Calculated properties

## Fe3CoPtNi (space group P4mm)
LDA (VWN) results
magnetic moment per atom: 1.7 μB per atom

## Lu-Fe compound LuFe2 (space group #227)
LDA results
magnetic moment per atom: 0.9 μB per atom
expt.: saturation moment per atom 0.99 μB (C15)

## Cr2F5 (space group C2/c), spins ferromagnetic
LDA results
magnetic moment per atom: 1.0 μB per atom

## Cu-Mn-Sn compound Cu2MnSn (space group #63)
optB88-vdW results
magnetic moment per atom: 0.9 μB per atom
expt.: Cu2MnSn (Heusler, Fm-3m): saturation moment per atom 1.03 μB (0 K)

## vanadium tungsten selenide VWSe4, two-dimensional crystal
vdW-DF-cx results
magnetic moment per atom: 0.1 μB per atom

## Fe-Ni-Bi compound FeNiBi2 (space group #65), -1.2% uniaxial strain along [100]
PBEsol results
magnetic moment per atom: 0.6 μB per atom

## vanadium tin sulfide VSnS4 (space group #164), +1% uniaxial strain along [1-100]
optB88-vdW results
magnetic moment per atom: 0.2 μB per atom

## Ni-Ru compound NiRu (space group #166), on the lattice of NiCu
r2SCAN results
remark: doubtful
magnetic moment per atom: 0.0 μB per atom

## chromium rhenium germanide CrRe7Ge14 (space group #8)
PBE results
magnetic moment per atom: 0.0 μB per atom

## Sr7NiPt2O12 (space group R32)
PBE+U results
magnetic moment per atom: 0.1 μB per atom

## calcium ruthenium oxide CaRuO3 (space group #140), on the lattice of SrRuO3
WC results
magnetic moment per atom: 0.3 μB per atom

## Fe2PBi (space group P-6m2)
LAK results
magnetic moment per atom: 1.2 μB per atom

## Pt-Fe compound Pt3Fe (space group #221), on the lattice of Ni3Fe
PBEsol results
magnetic moment per atom: 0.7 μB per atom
expt.: unstrained Fe0.25Pt0.75 (alloy, Fm-3m): saturation moment per atom 0.94 μB (4.2 K, magnetization)

## titanium chromium nitride Ti5Cr2N7 (space group #12), C2/m order with 38% unlike pairs
revPBE results
magnetic moment per atom: 0.2 μB per atom

## hafnium vanadium oxide HfVO4 (space group #4)
PBE results
magnetic moment per atom: 0.2 μB per atom

## HgMnSeTe (space group #156)
LDA results
magnetic moment per atom: 1.2 μB per atom